| Crystal | Space group | System | Functional | Result | lab value |
|---|---|---|---|---|---|
| monoclinic ordered GaAsSe₁.₅Te₁.₅ | P2/m, no. 10 | on the lattice of Ga2Sb2Se3Te3 | HSE06+D3(BJ) | DOS near EF (about ±0.2 eV) 0.242 states/eV per atom | - |
| monoclinic Mo₂Ir₃Co₃ | Pm, no. 6 | +0.5% uniaxial strain along [100] | PET-OMat-S (machine-learned potential) | cell volume per atom 13.3 Å^3/atom | - |
| Pt2In | P63/mmc | at 15 GPa | PET-OMat-S (machine-learned potential) | cell volume per atom 16.1 Å^3/atom | - |
| cubic dinickel silicide | Fm-3m, no. 225 | - | DFT (PBEsol) | cell volume per atom 12.1 Å^3/atom | Ni2Si (P63/mmc): volume 10.22 Å³/atom (diffraction) |
| tetragonal Yb₄P₂O | I4/mmm, no. 139 | - | DFT (PBEsol) | ΔEf -1.94 eV/atom | - |
| rock salt uranium monoarsenide | - | - | r2SCAN+SOC | total magnetic moment per atom 1.14 Bohr magnetons per atom | - |
| VTi3S4Te4 | P3m1 | - | DFT-LDA | DOS near EF (about ±0.4 eV) 0.592 states/eV per atom; near-EF spin polarization 3.16 %; highest spin magnetic moment among all atomic sites 0.750 μ_B | - |
| XeF2 | I4/mmm | - | SevenNet-0+D3(BJ) (machine-learned potential) | cell volume per atom 22.5 Å^3/atom | - |
| monoclinic AuSnAs | C2, no. 5 | - | PET-OMat-S (machine-learned potential) | polycrystalline shear modulus in the Voigt-Reuss-Hill approximation 17.50 GPa; E_VRH 46.72 GPa; polycrystalline Poisson's ratio ν (Hill average) 0.335; vL (polycrystal) 2.932 km s⁻¹; polycrystalline transverse sound velocity 1.460 km s⁻¹; Debye characteristic temperature from elastic data 163.9 K | - |
| trigonal Cu₂Al₃ | P-3m1, no. 164 | - | r2SCAN meta-GGA | unit cell dimension a 4.098 angstrom; c lattice constant 4.990 angstrom; ρ_calc 4.759 g/cm^3; mean nearest-neighbour distance 2.456 angstrom; shortest bond length from Cu to its first coordination sphere 2.446 angstrom; longest center-to-vertex distance in the Cu coordination polyhedron 2.853 angstrom | a = 4.106, c = 5.094 Å (powder) |
| trigonal BaIrAlO₆ | P-31c, no. 163 | - | SevenNet-l3i5 (machine-learned potential) | polycrystalline shear modulus in the Voigt-Reuss-Hill approximation 34.45 GPa; E_VRH 90.57 GPa; highest Γ-point phonon frequency of the simulation cell 676.9 1/cm; energy relative to the P312 ordering -0.027 meV atom⁻¹; polycrystalline Poisson's ratio ν (Hill average) 0.314; vL (polycrystal) 4.736 km s⁻¹ | - |
| rhombohedral lutetium oxide fluoride | R-3m, no. 166 | - | DFT (PBEsol) | bulk modulus 154 GPa | - |